First-principles data

Calculations on SbTiNbO6 (#2) with r²SCAN yield a volume of 12.3 Å^3/atom.
With PBE, we obtain for Cu3Au-type MnPd3 a volume of 15.1 Å^3/atom. As measured, MnPd3 (I4/mmm) has a volume of 14.83 Å³/atom (diffraction).
With r²SCAN+rVV10, we obtain for the tin platinum telluride SnPtTe4 (#164) a volume of 28.1 Å^3/atom.
With r²SCAN, we obtain for NaLiO2 (P63/mmc) a volume of 10.3 Å^3/atom.
With PET-OMat-S (machine-learned potential), we obtain for α-GeTe (#160) (+1.6% (11-20) biaxial strain) a volume of 29.0 Å^3/atom. Experiment gives unstrained GeTe (Fm-3m) a volume of 27.27 Å³/atom (diffraction).
Calculations on the aluminum gallium antimonide AlGa2Sb3 (#44) (at 8 GPa) with PBEsol yield a volume of 25.7 Å^3/atom.
With PBE, we obtain for ZrSiC2 (#156) (P3m1 atomic arrangement with 12% mixed pairs) a volume of 13.4 Å^3/atom.
Calculations on the Co-Ni-Al compound CoNiAl2 (#65) (+1% (001) biaxial strain) with PET-OMat-S (machine-learned potential) yield a volume of 11.9 Å^3/atom.
Calculations on ZrSi2O6 (#5) with SevenNet-l3i5 (machine-learned potential) yield a volume of 16.6 Å^3/atom.
Calculations on BaSrCoNiO5 (#47) (at 4 GPa) with PET-OMat-S (machine-learned potential) yield a volume of 13.0 Å^3/atom.
With PBE, we obtain for quartz (SiO2) (#154) a volume of 13.4 Å^3/atom. In the lab, it shows a volume of 12.56 Å³/atom (diffraction).
Calculations on the tin zinc telluride SnZnTe2 (#166) with PBEsol yield a volume of 26.5 Å^3/atom.
With PBEsol, we obtain for the manganese cobalt tin oxide MnCoSn2O6 (#146) (-1.2% (0001) biaxial strain) a volume of 11.3 Å^3/atom.
Calculations on ZrPt3Si2Ge2 (#6) with r²SCAN yield a volume of 17.0 Å^3/atom.
Calculations on NbSiC2 (#186) with PET-OMAD-S (machine-learned potential) yield a volume of 12.2 Å^3/atom.
With PBE, we obtain for ZrGeSiO6 (#3) a volume of 18.7 Å^3/atom.
Calculations on epsilon-FeSi with PBE yield a volume of 11.0 Å^3/atom.
With MACE-MPA-0 (machine-learned potential), we obtain for BaCaNb2O6 (Fm-3m) a volume of 13.7 Å^3/atom.
With PBEsol, we obtain for HfSiO4 (#31) a volume of 10.1 Å^3/atom. Experiment gives HfSiO4 (I41/amd) a volume of 10.73 Å³/atom (diffraction).
With vdW-DF-cx, we obtain for AuAlNBr (#160) a volume of 20.0 Å^3/atom.
Calculations on the scandium aluminum nitride ScAlN2 (#156) (+1.5% (0001) biaxial strain) with PET-OMAD-S (machine-learned potential) yield a volume of 12.3 Å^3/atom.
With PBEsol, we obtain for InGaAlSb3 (P3m1) a volume of 30.8 Å^3/atom.
With PBEsol, we obtain for HfO2 (P42/nmc) (at 7.5 GPa) a volume of 10.5 Å^3/atom. Experimentally, HfO2 (P21/c) at ambient pressure has a volume of 11.53 Å³/atom (diffraction).
Calculations on SiTi (#119) with PET-OMAD-S (machine-learned potential) yield a volume of 15.5 Å^3/atom.
Calculations on Nb2CSi (#166) with PBEsol yield a volume of 13.9 Å^3/atom.
Calculations on the lithium bismuth niobium oxide Li2BiNbO6 (#148) with MACE-MPA-0 (machine-learned potential) yield a volume of 11.9 Å^3/atom.
With PBE, we obtain for Ge-I a volume of 24.0 Å^3/atom. In experiments on Ge (Fd-3m), the volume is 22.63 Å³/atom (diffraction).
With PET-MAD-S 1.6 (machine-learned potential), we obtain for Cs2SnGeI6 (#123) a volume of 45.1 Å^3/atom.
Calculations on the calcium lead niobium oxide CaPbNb2O6 (#123) with PET-OMat-S (machine-learned potential) yield a volume of 13.6 Å^3/atom.
With PET-OMAD-S (machine-learned potential), we obtain for GaAlAsSb (R3m) (+1.5% uniaxial strain along [0001]) a volume of 25.8 Å^3/atom.
With MACE-MPA-0 (machine-learned potential), we obtain for the tin germanide Sn5Ge3 (#8) (Cm atomic arrangement with 50% mixed pairs) a volume of 30.9 Å^3/atom.
Calculations on GeSb2Se2Te2 (#119) (at 4 GPa) with MACE-MPA-0 (machine-learned potential) yield a volume of 26.7 Å^3/atom.